Q: What does PET-OMat-S (machine-learned potential) give for NiAl7 (P-6m2)?
A: The volume is 15.5 Å³ per atom.

Q: What does MACE-MPA-0 (machine-learned potential) give for Li2TiGeO5 (P4/nmm)?
A: The volume is 11.3 Å³ per atom.

Q: What does r2SCAN meta-GGA give for ZrSiC2 (P6_3mc)?
A: The volume is 13.3 Å³ per atom.

Task: estimate the DFT (PBE) result for K2WBr5Cl (I4mm).
Answer: volume 32.0 Å³ per atom

Q: What does DFT (PBE) give for PbFCl-type BaFI?
A: The volume is 30.1 Å³ per atom.
When it is measured, the volume is 28.74 Å³/atom (diffraction).

Task: estimate the PBE+D3 result for Cs2SnGeBr6 (P4/mmm).
Answer: volume 37.3 Å³ per atom

Task: estimate the PET-MAD-S 1.6 (machine-learned potential) result for Cd3SSe2 (Immm).
Answer: volume 22.0 Å³ per atom

Q: What does DFT-LDA give for CsBa2 (P6_3/mmc)?
A: The volume is 67.5 Å³ per atom.

Task: estimate the PET-OMAD-S (machine-learned potential) result for CdZnTe2 (R3m).
Answer: volume 31.1 Å³ per atom

Q: What does DFT (PBEsol) give for FeCu (P4/mmm)?
A: The volume is 11.3 Å³ per atom.

Q: What does DFT (PBEsol) give for Ba3SrTe4 (Pm-3m)?
A: The volume is 40.6 Å³ per atom.

Task: estimate the SevenNet-l3i5 (machine-learned potential) result for AuCoAs2 (P-3m1).
Answer: volume 17.1 Å³ per atom

Q: What does DFT (PBE) give for Al3N2As (Imm2)?
A: The volume is 13.7 Å³ per atom.

Q: What does PET-OMat-S (machine-learned potential) give for MoPt2-type VPt2 (Immm)?
A: The volume is 14.7 Å³ per atom.
In the lab, it shows a volume of 14.39 Å³/atom (diffraction).

Q: What does r2SCAN meta-GGA give for MgGeN2 (magnesium germanium nitride) (P3m1)?
A: The volume is 11.9 Å³ per atom.

Task: estimate the r2SCAN meta-GGA result for ScAlN2 (P-4m2).
Answer: volume 12.4 Å³ per atom

Q: What does PET-MAD-S 1.6 (machine-learned potential) give for YHg (Pm-3m)?
A: The volume is 25.7 Å³ per atom.
Measurements on it find a volume of 24.92 Å³/atom (diffraction).

Task: estimate the DFT (PBE) result for In3AlGaN2As3 (Cm).
Answer: volume 20.8 Å³ per atom

Task: estimate the GFN1-xTB (tight binding) result for zinc blende copper monoiodide.
Answer: volume 29.7 Å³ per atom
When CuI (F-43m) is measured, the volume is 27.74 Å³/atom (diffraction).

Task: estimate the MACE-MPA-0 (machine-learned potential) result for TaMoN2 (Imm2).
Answer: volume 10.5 Å³ per atom

Task: estimate the DFT-LDA result for GeSSe (P3m1).
Answer: volume 20.0 Å³ per atom

Q: What does rev-vdW-DF2 give for W2HfMoSe8 (P1)?
A: The volume is 21.2 Å³ per atom.

Q: What does PET-OMat-S (machine-learned potential) give for Mo2CrN3 (R32)?
A: The volume is 9.5 Å³ per atom.

Q: What does MACE-MPA-0 (machine-learned potential) give for HfSnGeSiO8 (Pmmm)?
A: The volume is 10.9 Å³ per atom.